DFT results

formula & symmetry & method & V/N [A^3/atom] & observed \\
\hline
W$_5$Na$_4$S$_{20}$ & P1, No. 1 & r2SCAN+rVV10 & 22 & - \\
ThSi$_3$N & P-3m1, No. 164 & DFT (r2SCAN) & 20 & - \\
MgBaF$_4$ & Cmc2$_1$, No. 36 & r2SCAN+rVV10 & 14 & volume = 14.43 Å³/atom (10 K, diffraction) \\
Zr$_4$Cu$_3$N$_4$S$_4$ & R-3m, No. 166 & DFT (r2SCAN) & 15 & - \\
Hf5Nb13Sn8C12 & P2/m & DFT (r2SCAN) & 15 & - \\
Au$_3$Ti$_2$C & P-3m1, No. 164 & DFT (r2SCAN) & 15 & - \\
ThLaB$_4$C$_2$ & Pbam, No. 55 & DFT (r2SCAN) & 12 & - \\
Y$_{14}$LiNaSi$_{16}$ & Pmm2, No. 25 & DFT (r2SCAN) & 22 & - \\
TaGaF$_6$ & P4$_2$/mcm, No. 132 & r2SCAN+rVV10 & 16 & - \\
Rb2Y2S3 & R-3m & rev-vdW-DF2 & 30 & - \\
Pb$_3$SiO$_5$ & P2$_1$, No. 4 & DFT (r2SCAN) & 16 & - \\
W$_2$Ta$_2$LaO$_{11}$Cl$_2$ & I4/mmm, No. 139 & r2SCAN+D4 & 16 & - \\
AuLi$_2$ & Fm-3m, No. 225 & DFT (r2SCAN) & 19 & - \\
Sn$_5$In$_2$Ru$_8$Ta$_3$K$_2$ & P-4m2, No. 115 & r2SCAN+rVV10 & 23 & - \\
Al$_3$In$_{11}$GdNaF$_{24}$ & Cmmm, No. 65 & DFT (r2SCAN) & 17 & - \\
HfW4Te8 & F-43m & r2SCAN+rVV10 & 26 & - \\